DFT results

- CaMn4O8 (P-1): r2SCAN+U computed smallest valence-to-conduction band separation at the same k-point 1.53 eV
- Rb2KFeF5 (Pmm2): HSE06 hybrid DFT computed smallest valence-to-conduction band separation at the same k-point 3.31 eV, mass density 3.58 g/cm³
- (C₄H₆O₂)(Br₂) (C2/m): r2SCAN+D4 computed smallest valence-to-conduction band separation at the same k-point 2.15 eV
- BaSiN₂ (Cmce): r2SCAN+rVV10 computed smallest valence-to-conduction band separation at the same k-point 3.56 eV [lab value: optical gap 4.1 eV (roughly, at an unstated temperature)]
- Ga₃PTe₃ (Cm): HSEsol computed smallest valence-to-conduction band separation at the same k-point 0.43 eV, computed energy gap including spin-orbit interaction 0.34 eV, mass density 5.50 g/cm³, E_compound − E_competing phases 40 meV/atom
- Ba₄Cu₂InVO₁₀ (Fmm2): HSE06 hybrid DFT computed smallest valence-to-conduction band separation at the same k-point 2.50 eV
- lithium gold arsenide Li₂AuAs (C2/c): HSEsol computed smallest valence-to-conduction band separation at the same k-point 0.63 eV, mass density 6.41 g/cm³, E_compound − E_competing phases 18 meV/atom
- BeNH (beryllium imide) (P4/nmm): HSE06 hybrid DFT computed smallest valence-to-conduction band separation at the same k-point 5.21 eV, mass density 1.70 g/cm³
- BiThGeTaO8 (I-4): HSE06 hybrid DFT computed smallest valence-to-conduction band separation at the same k-point 5.24 eV, computed energy gap including spin-orbit interaction 4.45 eV, mass density 8.77 g/cm³, E_compound − E_competing phases 55 meV/atom
- indium iridium sulfide InIrS (Pmn2₁): HSE06 hybrid DFT computed smallest valence-to-conduction band separation at the same k-point 1.33 eV
- cesium copper fluoride CsCu₂F₅ (C2/c): r2SCAN meta-GGA computed smallest valence-to-conduction band separation at the same k-point 1.34 eV
- potassium titanium sulfide K₂TiS₃ (Cmcm): HSE06 hybrid DFT computed smallest valence-to-conduction band separation at the same k-point 2.05 eV
- magnesium cadmium telluride Mg₄CdTe₅ (R3m): HSE06 hybrid DFT computed smallest valence-to-conduction band separation at the same k-point 2.56 eV
- Ca2ZnN2 (I4/mmm): r2SCANh computed smallest valence-to-conduction band separation at the same k-point 1.97 eV, mass density 3.62 g/cm³, E_compound − E_competing phases -108 meV/atom [lab value: smallest direct gap 1.9 eV (crystalline Ca2ZnN2, powder)]
- thallium gold telluride TlAu₃Te₂ (P-3m1): HSE06 hybrid DFT computed smallest valence-to-conduction band separation at the same k-point 1.25 eV
- sodium vanadium tungsten oxide NaVWO₆ (P2₁/m): r2SCAN meta-GGA computed smallest valence-to-conduction band separation at the same k-point 3.24 eV
- silver indium aluminum telluride Ag₂InAlTe₄ (I-4): HSE06 hybrid DFT computed smallest valence-to-conduction band separation at the same k-point 1.52 eV
- Sr3Ga2P4 (Pnnm): HSE06 hybrid DFT computed smallest valence-to-conduction band separation at the same k-point 1.19 eV, mass density 3.87 g/cm³ [lab value: Sr3Ga2P4 (monoclinic, C2/c): density 3.931 g/cm³ (single crystal, 200 K, X-ray density)]
- SrV₂O₆ (strontium metavanadate) (Cmce), no spin: r2SCAN+rVV10 computed smallest valence-to-conduction band separation at the same k-point 3.37 eV
- As2O3 (P41212): r2SCAN+D4 computed smallest valence-to-conduction band separation at the same k-point 3.87 eV [lab value: As2O3 (monoclinic, P21/c): band gap 4.0 eV]
- copper manganese chromium oxide CuMnCrO₆ (P-1): r2SCAN+U computed smallest valence-to-conduction band separation at the same k-point 1.08 eV
- Al2(BO3)F3 (R32): HSE06 hybrid DFT computed smallest valence-to-conduction band separation at the same k-point 7.08 eV, mass density 3.29 g/cm³, E_compound − E_competing phases 314 meV/atom
- NiCoO2 (P4/mmm): HSE06 hybrid DFT computed smallest valence-to-conduction band separation at the same k-point 3.99 eV
- rubidium thallium lead telluride RbTl₃PbTe₃ (C2/m): HSE06 hybrid DFT computed smallest valence-to-conduction band separation at the same k-point 1.04 eV